(100)-oriented NbBrCl surface in F-43m
functional: HSE06, with the vacuum from r2SCAN+rVV10
ionization energy (HSE06): 4.62 eV
EA (HSE06, most stable surface): 2.19 eV

TiO2 in Pmmn, (001) surface
functional: HSE06, with the vacuum from r2SCAN+rVV10
ionization energy (HSE06): 9.48 eV
EA (HSE06, most stable surface): 4.73 eV
measured: TiO2 (P42/mnm): ionisation energy = 7.36 eV (single crystal, (001) face, photoelectron spectroscopy); TiO2 (rutile, P42/mnm): electron affinity = 4 eV (single crystal, derived from Au barrier height, assuming effective mass 9 m0, Au Schottky barrier)

(0001)-oriented ScGaSeS2 surface in P-3m1
functional: HSE06, with the vacuum from r2SCAN+rVV10
ionization energy (HSE06): 7.92 eV
electron affinity χ calculated with HSE06: 5.84 eV

(001)-oriented TiGeSi2O8 surface in P-4m2, against: Si
functional: HSE06, with the vacuum from r2SCAN+rVV10
ionization energy (HSE06): 9.40 eV
electron affinity χ calculated with HSE06: 3.89 eV